How well do first-principles methods describe Li5V(PO4)2F2 (P21/c)?

Volume
- calculated, r²SCAN+U: 9.84 Å³/atom
- experiment: 9.89 Å³/atom (150 K, diffraction)